DFT results

Formula & Space group & Functional & Remark & Energy of formation [eV per atom] & measured \\
\hline
Ti3N2O3 & Cmc21 & WC & - & -2.6 & - \\
Mg3Cd3S5Se & P3m1 & PBE+D3(BJ) & doubtful: it includes the strain energy of another functional's geometry & -1.1 & - \\
YP2 & P6/mmm & MACE-MPA-0 (machine-learned potential) & - & -0.7 & - \\
cubic Laves phase Au2Na & - & PET-MAD-S 1.6 (machine-learned potential) & - & -0.4 & - \\
PtSb2 & P-3m1 & r²SCAN+D3(BJ) & - & -0.4 & PtSb2 (Pa-3): formation enthalpy -159.6 kJ/mol, or -0.5514 eV/atom (powder, high-temperature direct synthesis calorimetry) \\
HfGe2 & Fddd & PET-OMAD-S (machine-learned potential) & - & -0.5 & - \\
ordered CGe0.5Si0.5 & C2/m & DFT (PBE) & - & 0.5 & - \\
ordered Mg0.25Zn0.75O & P4/mmm & DFT (PBEsol) & - & -1.7 & - \\
Ta2Hf3Si & P63/mmc & DFT (PBEsol) & - & 0.1 & - \\
Co8SiN & P-42m & PBE+D2 & doubtful: it includes the strain energy of another functional's geometry & 0.3 & - \\
SnNb2O6 & R3 & DFT (r2SCAN) & doubtful: it includes the strain energy of another functional's geometry & -2.6 & - \\
SnTiSe4 & I-4 & MACE-MPA-0 (machine-learned potential) & - & -0.6 & - \\
PbSi5C5Sn & Cm & DFT (PBEsol) & - & 0.5 & - \\
ordered HgS0.75Se0.25 & Pm & PET-OMat-S (machine-learned potential) & - & -0.1 & - \\
Ta2WC3 & P-3m1 & DFT (r2SCAN) & - & -0.4 & - \\
CdSnTe2 & P4mm & MACE-MPA-0 (machine-learned potential) & doubtful: it includes the strain energy of another functional's geometry & -0.1 & - \\